DFT results

Q: What does r²SCAN+U give for Ag2CuCoO4 (space group P2/m)?
A: The energy of formation is -0.7 eV/atom.

Task: estimate the r2SCAN result for palladium ditelluride (PdTe2) (space group Pa-3).
Answer: energy of formation -0.3 eV/atom
In the lab, PdTe2 (P-3m1) shows a formation enthalpy of -75.75 kJ/mol (298.15 K, solution calorimetry).

Q: What does r2SCAN give for Rh4Mn3Mg (space group Pmmm)?
A: The energy of formation is -0.4 eV/atom.

Q: What does r2SCAN give for erbium disilicide (ErSi2) (space group Cmcm)?
A: The energy of formation is -0.5 eV/atom.

Q: What does r²SCAN+U give for MoTl2LiF6 (space group Fm-3m)?
A: The energy of formation is -2.6 eV/atom.

Q: What does r2SCAN give for ZnMgCa (space group Pbcm)?
A: The energy of formation is -0.2 eV/atom.

Task: estimate the r²SCAN+rVV10 result for PbSr3S4 (space group Pmmm).
Answer: energy of formation -2.0 eV/atom

Task: estimate the r²SCAN+rVV10 result for LuKGeS4 (space group P21).
Answer: energy of formation -1.4 eV/atom

Q: What does r2SCAN give for PuScLi2Se4 (space group P2/m)?
A: The energy of formation is -1.8 eV/atom.

Q: What does r2SCAN give for In3Pd2NiMg3 (space group P-62m)?
A: The energy of formation is -0.4 eV/atom.

Task: estimate the r2SCAN result for Ca2Lu2Sn2O (space group I4/mmm).
Answer: energy of formation -1.5 eV/atom

Q: What does r²SCAN+U give for NiBiAtO6 (space group P-31c)?
A: The energy of formation is -0.8 eV/atom.

Task: estimate the r²SCAN+rVV10 result for CrK2As2 (space group Ibam).
Answer: energy of formation -0.5 eV/atom

Task: estimate the r²SCAN+rVV10 result for C21H16O3 (space group P21).
Answer: energy of formation -0.1 eV/atom

Q: What does r²SCAN+rVV10 give for ordered Cs0.75K0.25Br (space group Cmmm)?
A: The energy of formation is -2.0 eV/atom.

Task: estimate the r²SCAN+U result for NpNiAgO6 (space group P-31c).
Answer: energy of formation -1.6 eV/atom

Q: What does r2SCAN give for VMg15 (space group P-6m2)?
A: The energy of formation is 0.0 eV/atom.

Task: estimate the r²SCAN+rVV10 result for T-type diytterbium trisulfide.
Answer: energy of formation -2.0 eV/atom

Q: What does r2SCAN give for AgCuNa4As2 (space group C2/m)?
A: The energy of formation is -0.5 eV/atom.

Task: estimate the r2SCAN result for palladinite (palladous oxide).
Answer: energy of formation -0.6 eV/atom
As measured, it has a formation enthalpy of -116 kJ/mol, or -0.599 eV/atom (298 K, Kubaschewski thermochemical tables).

Q: What does r²SCAN+rVV10 give for LaSiTe3 (space group P21/c)?
A: The energy of formation is -1.0 eV/atom.

Task: estimate the r²SCAN+rVV10 result for C13H13O5PW (space group P-1).
Answer: energy of formation -0.3 eV/atom

Task: estimate the r2SCAN result for Cs2KScF6 (space group Fm-3m).
Answer: energy of formation -3.6 eV/atom

Q: What does r²SCAN+rVV10 give for C26H20N2 (space group C2)?
A: The energy of formation is 0.0 eV/atom.

Task: estimate the r²SCAN+rVV10 result for InBi3Se6 (space group P21/m).
Answer: energy of formation -0.5 eV/atom

Task: estimate the r2SCAN result for Y3GeS2 (space group Immm).
Answer: energy of formation -1.9 eV/atom

Q: What does r2SCAN give for Ga4AgPd3Sr2 (space group P-4m2)?
A: The energy of formation is -0.6 eV/atom.

Q: What does r2SCAN give for AlPdAu2 (space group Fmmm)?
A: The energy of formation is -0.4 eV/atom.

Q: What does r²SCAN+rVV10 give for C3H4N2S (space group Pbca)?
A: The energy of formation is 0.0 eV/atom.

Task: estimate the r²SCAN+U result for Na2InNpCl6 (space group R3).
Answer: energy of formation -2.0 eV/atom

Q: What does r2SCAN give for In2PdIrSr (space group P4/nmm)?
A: The energy of formation is -0.5 eV/atom.

Q: What does r2SCAN give for CoTaHf (space group Ima2)?
A: The energy of formation is -0.1 eV/atom.